HSE06 gives WN2 [P-6m2] ((10-10) plane strained biaxially by -1.2%) a calculated minimum direct energy gap of 2.131 eV. HSE06 predicts that SnGeSeTe [R3m] has a calculated minimum direct energy gap of 0.728 eV. DD-r2SCANH gives MgO2 [Pa-3] (ε = +3% along [001], all other strain components zero) a calculated minimum direct energy gap of 8.904 eV. Experimentally, MgO2 (Pa-3) has an optical gap of 4.41 eV (nanostructure, UV-Vis absorption). PBEsol predicts that Zn2SiO4 phase III has a calculated minimum direct energy gap of 2.738 eV. As measured, Zn2SiO4 (willemite, R-3) has a band gap of 5.4 eV.